Calculated properties

- B4H2Mg3 (space group P-3m1, trigonal), spin-orbit: if heavy: isotropic Eliashberg theory in r²SCAN superconducting critical temperature T_c from the isotropic Eliashberg equations 16.8 K
- Ba4HgSi (space group P21/m, monoclinic): isotropic Eliashberg theory in PBEsol superconducting critical temperature T_c from the isotropic Eliashberg equations 1.7 K
- rock-salt DyS: isotropic Eliashberg theory in r²SCAN superconducting critical temperature T_c from the isotropic Eliashberg equations 3.4 K
- SrCa3ZnSi7 (space group P-6m2), spin-orbit: if heavy: isotropic Eliashberg theory in r²SCAN superconducting critical temperature T_c from the isotropic Eliashberg equations 12.6 K
- InNb2Ti2 (space group I4/mmm, tetragonal): isotropic Eliashberg theory in r²SCAN superconducting critical temperature T_c from the isotropic Eliashberg equations 2.6 K
- H2N6Zr7 (space group R-3m, rhombohedral): isotropic Eliashberg theory in r²SCAN superconducting critical temperature T_c from the isotropic Eliashberg equations 0.0 K
- AlOTi2 (space group P63/mmc, hexagonal), spin-orbit: if heavy: isotropic Eliashberg theory in r²SCAN superconducting critical temperature T_c from the isotropic Eliashberg equations 1.3 K
- Hf2Nb9Tc (space group Pmm2, orthorhombic), spin-orbit: if heavy: Eliashberg theory (on r²SCAN's linear response, with PBEsol's spin-orbit correction) superconducting critical temperature T_c from the isotropic Eliashberg equations 14.6 K, anisotropic Migdal–Eliashberg critical temperature T_c (r²SCAN, SOC-corrected where applicable) 15.0 K, λ_e-ph 1.36, logarithmic moment ω_log of the Eliashberg spectral function at the r2SCAN level, after any spin-orbit correction 12.7 meV, linear specific heat coefficient γ_el (r2SCAN, incl. any SOC correction) 84.33 mJ/(mol K²), r2SCAN London penetration depth λ_L in the clean limit, including any SOC correction 59 nm
- Au2BaGe2 (space group I4/mmm, tetragonal): isotropic Eliashberg theory in r²SCAN superconducting critical temperature T_c from the isotropic Eliashberg equations 2.1 K
- Heusler Pd2SnY: isotropic Eliashberg theory in PBEsol superconducting critical temperature T_c from the isotropic Eliashberg equations 5.1 K; vs lab value: superconducting temperature 4.9 K
- La2SiO (space group P4/nmm), spin-orbit: if heavy: isotropic Eliashberg theory in r²SCAN superconducting critical temperature T_c from the isotropic Eliashberg equations 0.0 K
- B3LiMg (space group R-3m, rhombohedral), spin-orbit: if heavy: isotropic Eliashberg theory in r²SCAN superconducting critical temperature T_c from the isotropic Eliashberg equations 12.9 K
- BNTi2 (space group Cmcm, orthorhombic): isotropic Eliashberg theory in r²SCAN superconducting critical temperature T_c from the isotropic Eliashberg equations 0.3 K
- CsCl-type FeSi: isotropic Eliashberg theory in r²SCAN superconducting critical temperature T_c from the isotropic Eliashberg equations 0.0 K
- CuH9Li3Pd2 (space group P-3m1, trigonal): isotropic Eliashberg theory in PBEsol superconducting critical temperature T_c from the isotropic Eliashberg equations 9.1 K
- CoGa7Ni2 (space group I4/mmm, tetragonal), spin-orbit: if heavy: isotropic Eliashberg theory in r²SCAN superconducting critical temperature T_c from the isotropic Eliashberg equations 2.4 K
- As5Sc6Se (space group C2/m, monoclinic): isotropic Eliashberg theory in r²SCAN superconducting critical temperature T_c from the isotropic Eliashberg equations 0.0 K
- Hf3Ti2TaN6 (space group Cm): isotropic Eliashberg theory in PBEsol (remark: relaxed again into space group C2/m) superconducting critical temperature T_c from the isotropic Eliashberg equations 16.1 K
- In5S7 (space group C2/m, monoclinic): isotropic Eliashberg theory in r²SCAN superconducting critical temperature T_c from the isotropic Eliashberg equations 0.0 K
- AlCu2Tb (space group Fm-3m, cubic): isotropic Eliashberg theory in r²SCAN superconducting critical temperature T_c from the isotropic Eliashberg equations 0.8 K
- NbOTi2 (space group Cmmm, orthorhombic), spin-orbit: if heavy: isotropic Eliashberg theory in r²SCAN superconducting critical temperature T_c from the isotropic Eliashberg equations 0.0 K
- As2LaRu2 (space group I4/mmm, tetragonal): isotropic Eliashberg theory in r²SCAN superconducting critical temperature T_c from the isotropic Eliashberg equations 6.2 K; vs lab value: superconducting temperature 7 K (the onset of the transition, by magnetic susceptibility, on a polycrystal)
- BaCd17Pb (space group R3m, rhombohedral): isotropic Eliashberg theory in r²SCAN superconducting critical temperature T_c from the isotropic Eliashberg equations 2.3 K
- Rh2Te (space group I4/mmm), spin-orbit: if heavy: Eliashberg theory (on r²SCAN's linear response, with PBEsol's spin-orbit correction) superconducting critical temperature T_c from the isotropic Eliashberg equations 0.1 K, anisotropic Migdal–Eliashberg critical temperature T_c (r²SCAN, SOC-corrected where applicable) 2.0 K, λ_e-ph 0.39, logarithmic moment ω_log of the Eliashberg spectral function at the r2SCAN level, after any spin-orbit correction 9.2 meV, linear specific heat coefficient γ_el (r2SCAN, incl. any SOC correction) 4.45 mJ/(mol K²), r2SCAN London penetration depth λ_L in the clean limit, including any SOC correction 50 nm; vs lab value: Rh2Te (phase not stated): superconducting temperature 0.49 K
- TiV4C5 (space group R-3m), spin-orbit: if heavy: isotropic Eliashberg theory in r²SCAN superconducting critical temperature T_c from the isotropic Eliashberg equations 9.9 K
- Mo4ReSi3 (space group I4/mcm), spin-orbit: if heavy: Eliashberg theory (on r²SCAN's linear response, with PBEsol's spin-orbit correction) superconducting critical temperature T_c from the isotropic Eliashberg equations 6.4 K, anisotropic Migdal–Eliashberg critical temperature T_c (r²SCAN, SOC-corrected where applicable) 6.8 K, λ_e-ph 0.73, logarithmic moment ω_log of the Eliashberg spectral function at the r2SCAN level, after any spin-orbit correction 19.5 meV, linear specific heat coefficient γ_el (r2SCAN, incl. any SOC correction) 21.75 mJ/(mol K²), r2SCAN London penetration depth λ_L in the clean limit, including any SOC correction 83 nm
- N3Ti4 (space group I4/mmm, tetragonal): isotropic Eliashberg theory in r²SCAN superconducting critical temperature T_c from the isotropic Eliashberg equations 4.0 K
- AsLaNaO2RuTeTh (space group P4/nmm, tetragonal): isotropic Eliashberg theory in r²SCAN superconducting critical temperature T_c from the isotropic Eliashberg equations 2.3 K
- LiO4SnZn2 (space group I-42m, tetragonal): isotropic Eliashberg theory in PBEsol superconducting critical temperature T_c from the isotropic Eliashberg equations 9.7 K
- C2NbY2 (space group P-3m1, trigonal), spin-orbit: if heavy: isotropic Eliashberg theory in r²SCAN superconducting critical temperature T_c from the isotropic Eliashberg equations 0.3 K
- AlN5Ti4 (space group I4/mmm, tetragonal): isotropic Eliashberg theory in PBEsol superconducting critical temperature T_c from the isotropic Eliashberg equations 12.7 K
- AsHoORu (space group P4/nmm, tetragonal): isotropic Eliashberg theory in r²SCAN superconducting critical temperature T_c from the isotropic Eliashberg equations 0.0 K